Calculated properties

(102) orthorhombic MnScGe surface [Pnma, No. 62] by r²SCAN → specific surface energy 1.61 J/m²
L10 manganese aluminum by r²SCAN → formation enthalpy -0.32 eV/atom; vs lab value: MnAl (phase not stated): formation enthalpy -43.4 kJ/mol
TiGe2 [P6222], (11-20) surface by r²SCAN → workfunction 3.97 eV
(100) tetragonal BiGa24Nb7 surface [P4/mmm, No. 123] by r²SCAN → specific surface energy 0.85 J/m²
FeTaTe3 [P21/m] by r2SCAN+rVV10 → cell volume per atom 26.8 Å3/atom; vs lab value: FeTaTe3 (P21): volume 25.28 Å³/atom (diffraction)
tetragonal CdSr4O5 [I4/m, No. 87] by r2SCAN+U, scaled to measurement → r2SCAN+U-derived photon energy of Mn(II) emission 2.12 eV
trigonal V3SeCl7 [P3m1, No. 156], bands: r2scan by constrained RPA (on r2SCAN's bands without spin) → partially screened Coulomb interaction U of the frontier d bands (cRPA) 3.4 eV, Hund's exchange JH of the frontier d bands from constrained RPA 0.41 eV, frontier d-band interaction-to-bandwidth ratio U/W (cRPA) 2.34
defect chalcopyrite Al2CdTe4 [I-4, No. 82] by r²SCAN → bulk modulus 30 GPa